Q: What does r²SCAN+rVV10 give for alunite (KAl3(SO4)2(OH)6)?
A: The volume is 9.2 Å³ per atom.
As measured, it has a volume of 9.32 Å³/atom (diffraction).

Q: What does SCAN give for beta-K3AlF6?
A: The volume is 14.8 Å³ per atom.

Q: What does PET-OMATPES (a learned potential that was trained on r²SCAN), at its own relaxed structure and not DFT's give for B27 TiSi?
A: The volume is 14.8 Å³ per atom.

Task: estimate the optB86b-vdW result for Li2O (Fm-3m).
Answer: volume 8.1 Å³ per atom
When it is measured, the volume is 8.19 Å³/atom (diffraction).

Task: estimate the revPBE result for CuNb3O8 (P21/c).
Answer: volume 12.3 Å³ per atom
As measured, it has a volume of 11.67 Å³/atom (diffraction).

Task: estimate the vdW-DF2 result for downeyite (SeO2).
Answer: volume 16.5 Å³ per atom
As measured, it has a volume of 14.65 Å³/atom (173 K, diffraction).

Q: What does PBEsol, at 300 K with vibrations, on the crystal relaxed again in that give for zincblende GaSb?
A: The volume is 28.7 Å³ per atom.

Task: estimate the DFT (LDA) result for fluorite-type LaH2 (Fm-3m).
Answer: volume 14.3 Å³ per atom
In experiments on it, the volume is 15.17 Å³/atom (diffraction).